{"formula": "Rb2Ho2HfS6", "sg": "No. 12", "xc": "r2SCAN+rVV10", "remark": "4f levels left out", "calculated least direct gap [eV]": 2.68}
{"formula": "Ba2CmMoO6", "sg": "No. 2", "xc": "DFT-HSE06", "calculated least direct gap [eV]": 1.17}
{"formula": "C18H16F4N2", "sg": "No. 2", "xc": "DFT-HSE06", "calculated least direct gap [eV]": 4.18, "calculated band gap with spin-orbit coupling [eV]": 4.18}
{"formula": "CaZn2N2", "sg": "No. 164", "xc": "DFT-HSE06", "calculated least direct gap [eV]": 1.89, "calculated band gap with spin-orbit coupling [eV]": 1.88, "measured": "band gap 1.9 eV (crystalline CaZn2N2, powder, 300 K, optical absorption)"}